MgHfNiZn (F-43m), on the lattice of MgHfPtZn
functional: LDA
lowest Γ-point phonon frequency excluding acoustic modes (imaginary reported as negative): 88.55 cm-1

TaC (tantalum carbide) (Cmcm)
functional: LDA
density of states N(E) averaged over approximately EF ± 0.2 eV: 0.268 states/eV per atom
average band velocity magnitude at EF: 7.178 10⁵ m/s

MoGa₃ (Pm3̄m)
functional: PBEsol+DMFT
theoretical E_gap: 0.00 eV

Mg₄ZnS₂Se₃ (Imm2), +0.75% isotropic strain within the (001) plane
functional: r2SCAN
remark: without LO-TO splitting
highest optical phonon frequency at Γ: 367 cm-1

TiAu₂Sn (P4/mmm)
functional: LDA
volume per atom: 17.4 Å3/atom

InGa₃Sb₄ (P4̄m2)
functional: PET-MAD-S 1.6 (machine-learned potential)
volume per atom: 30.4 Å3/atom

CsYHgF₆ (P312)
functional: r2SCAN
remark: without LO-TO splitting
highest optical phonon frequency at Γ: 446 cm-1

Cd₂SSe (P4̄m2)
functional: rSCAN
volume per atom: 27.1 Å3/atom

InAl₂P₂As (I4̄m2)
functional: r2SCAN+D4
E_form: -0.56 eV/atom

MnCrAl (P4/nmm)
functional: rMS-RPBEl
volume per atom: 11.9 Å3/atom

rhombohedral BaTiO3 (R3m)
functional: PBEsol
modulus of rigidity (Hill average): 59.82 GPa
modulus of elasticity (Hill average): 154.6 GPa
elastic modulus C11: 267.4 GPa
elastic modulus C12: 79.47 GPa
elastic modulus C13: 43.41 GPa
experimental value: BaTiO3 (P4mm): Young's modulus 110 GPa (298 K, poled ceramic); BaTiO3 (tetragonal, P4mm): shear modulus 67 GPa (293 K, polycrystal average from single-crystal data)

CdPbGeO4 (Pmc21), +1.6% biaxial strain in the (100) plane
functional: HSE06
remark: doubtful
theoretical E_gap: 0.28 eV

CrNiP (P6̄2m)
functional: rMS-RPBEl
theoretical E_gap: 0.00 eV

ZrGe₃Si₂N₈ (R3̄m)
functional: r2SCAN
E_form: -0.48 eV/atom

VPd₂Ag (P4/mmm)
functional: PET-OMat-S (machine-learned potential)
E_form: -0.18 eV/atom

YNi2 (Fd-3m)
functional: AM05+SOC
density of states N(E) averaged over approximately EF ± 0.2 eV: 0.519 states/eV per atom

Ti3HfCN3 (P4mm)
functional: MS1
density of states N(E) averaged over approximately EF ± 0.2 eV: 0.357 states/eV per atom

Zr₈AgAuIn₂ (C2/m)
functional: LAK
density of states N(E) averaged over approximately EF ± 0.4 eV: 0.812 states/eV per atom

LaTi2CoIr (Cmcm)
functional: r2SCAN+rVV10
density of states N(E) averaged over approximately EF ± 0.2 eV: 0.895 states/eV per atom

HfMoS₃Te (P3m1)
functional: LDA
volume per atom: 20.1 Å3/atom

Xe (xenon) (P6₃/mmc)
functional: r2SCAN+D3(BJ)
lowest Γ-point phonon frequency excluding acoustic modes (imaginary reported as negative): 19.67 cm-1

SrCoSi (P4/nmm)
functional: PBEsol
lowest Γ-point phonon frequency excluding acoustic modes (imaginary reported as negative): 95.33 cm-1
basal-plane ρe-ph at 300 K: 21.64 μΩ·cm
ρc (phonon-limited, 300 K): 15.47 μΩ·cm
λep: 0.192
300 K electron mean free path: 10.94 nm

AgMgInS₃ (Cm)
functional: PBEsol
B0: 60 GPa

TiNbMoCu (F4̄3m), -1% isotropic strain within the (001) plane
functional: r2SCAN+SOC
theoretical E_gap: 0.00 eV

BaCaLi₂P₂ (P3̄m1)
functional: PET-OMAD-S (machine-learned potential)
E_form: -0.99 eV/atom

Sn3Pb2Si3 (Amm2), at 3 GPa
functional: HSE06
volume per atom: 28.6 Å3/atom

Zr₃PtNi₂Zn₃ (P6̄2m)
functional: HSE06
theoretical E_gap: 0.00 eV

MoAg (Amm2)
functional: vdW-DF-C09
remark: doubtful: it includes the strain energy of another functional's geometry
E_form: 0.47 eV/atom

InMnGaF₆ (P312), +3% biaxial strain in (0001), no Poisson relaxation
functional: PET-OMat-S (machine-learned potential)
remark: without LO-TO splitting
highest optical phonon frequency at Γ: 456 cm-1

monoclinic gallium(III) selenide, +0.8% isotropic strain within the (001) plane
functional: r2SCAN
lattice parameter a: 6.776 Å
b: 11.91 Å
c-axis lattice parameter: 6.684 Å
D_calc: 4.898 g/cc
mean nearest-neighbour (NN) spacing: 2.387 Å
minimum first-shell distance around Ga: 2.340 Å
experimental value: Ga2Se3 (Cc): a = 6.66 Å (diffraction structure determination, on the paper's own axes)

RhAg₄ (I4/m), ε_[001] = +1.2%, uniaxial
functional: r2SCAN
density of states N(E) averaged over approximately EF ± 0.2 eV: 0.415 states/eV per atom
strain-induced change in total energy: 0.489 meV per atom
stress along the uniaxial loading direction (positive for tension): 0.820 GPa

ZrCuGe₂ (P4/nmm)
functional: PBEsol
remark: without LO-TO splitting
highest optical phonon frequency at Γ: 253 cm-1